Calculated properties

HfZrCl8 in #3, +1.5% (001) biaxial strain, out-of-plane dimension fixed by PBE+D3(BJ) => energy relative to the unstrained cell 0.780 meV/atom, mean in-plane stress, positive in tension 0.482 GPa
GaInO3 in #148 by DFT (PBEsol) => density 6.896 g/cm³, mean distance to the nearest neighbour 1.988 Å, lattice constant a 5.242 Å, lattice constant c 14.12 Å, mean distance from the In site to its 6 nearest neighbours 2.194 Å
Tl2BC2 in #139 by DFT (PBE) => formation energy 1.16 eV per atom
rocksalt InN, (001) in-plane biaxial strain of -2.25% by MACE-MPA-0 (machine-learned potential) => energy relative to the unstrained cell 13.12 meV/atom, mean in-plane stress, positive in tension -7.631 GPa
Cd2SnGeO6 in #146, (0001) in-plane biaxial strain of -0.5% by HSE06@PBE => theoretical smallest direct gap 2.128 eV
Fe3Co2Pt in #123, (001) in-plane biaxial strain of -2.25% by MACE-MPA-0 (machine-learned potential) => volume 12.4 Å³ per atom
cubic AlN in #216 by HSE06 hybrid DFT => theoretical smallest direct gap 5.673 eV [experiment: AlN (F-43m): smallest direct gap 5.93 eV (film, spectroscopic ellipsometry)]
Hf2VPtSi4 in #6, ε_[100] = +1%, uniaxial by DFT (PBEsol) => volume 15.7 Å³ per atom
TaNbAs2O10 in #6 by DFT (PBE) => mean distance from the As site to its 5 nearest neighbours 1.854 Å
Hf3ZrS6Se2 in #6, (001) in-plane biaxial strain of +3% by optB86b-vdW => mean electron effective mass 0.59 electron masses
ScPb2SbO6 in #123, at a pressure of 6 GPa by DFT (PBE) => lattice constant a 5.710 Å, lattice constant c 4.067 Å, density 8.481 g/cm³, mean distance to the nearest neighbour 2.157 Å, shortest distance from Sb to its first shell of neighbours 1.951 Å, longest distance from Sb to its first shell of neighbours 2.033 Å
ScInN2 in #31 by MACE-MPA-0 (machine-learned potential) (remark: without LO-TO splitting) => highest zone-center phonon frequency 589 cm⁻¹
Li4AgF5 in #139 by SevenNet-l3i5 (machine-learned potential) => lowest optical phonon at the zone centre (negative if imaginary) -155.3 cm⁻¹
WMoO6 in Pm, +3.6% biaxial strain in the (001) plane by PBE0@PBE => theoretical band gap 4.17 eV
Li3As2SbO6 in #12, lattice parameters set to Li3V2SbO6 values by DFT (PBE) => mean distance to the nearest neighbour 2.044 Å, mean distance from the As site to its 6 nearest neighbours 2.181 Å
ScAlB4 in #47 by PET-OMat-S (machine-learned potential) => lowest optical phonon at the zone centre (negative if imaginary) 188.4 cm⁻¹
CuAu-ordered Ga2AsP in #115, (001) in-plane biaxial strain of +3% by rSCAN => theoretical smallest direct gap 1.058 eV [experiment: GaP0.5As0.5 (alloy, F-43m): smallest direct gap 2.04 eV (polycrystal, 1e+17 carriers per cm³, 300 K, electroreflectance)]
CsCl-type TiFe by WC (remark: doubtful) => density of states within about 0.2 eV of the Fermi level 0.290 states/eV per atom
zincblende InP in #216, (001) in-plane biaxial strain of +1% by SCAN => energy relative to the unstrained cell 1.290 meV/atom, mean in-plane stress, positive in tension 0.955 GPa
Au in #225 by optB86b-vdW => volume 17.5 Å³ per atom [experiment: volume 16.96 Å³/atom (diffraction)]
monoclinic ZrO2 in P21/c, +1% uniaxial strain along [001] by DFT (PBEsol) => volume 11.7 Å³ per atom [experiment: unstrained ZrO2 (P21/c): volume 11.70 Å³/atom (diffraction)]
defect chalcopyrite ZnGa2Se4 in #82 by DFT (PBEsol) => lowest optical phonon at the zone centre (negative if imaginary) 77.35 cm⁻¹, mean electronic relative permittivity 8.027, long-wavelength refractive index (mean over directions) 2.833
TiS2 in #164, +3% (0001) biaxial strain, out-of-plane dimension fixed by GFN1-xTB (tight binding) (remark: doubtful: it relaxed to a cell whose proportions differ from the given one's by over 8%) => lowest optical phonon at the zone centre (negative if imaginary) 199.7 cm⁻¹
Al5P3As2 in #160 by PBE+D3(BJ) (remark: doubtful: it includes the strain energy of another functional's geometry) => formation energy -0.50 eV per atom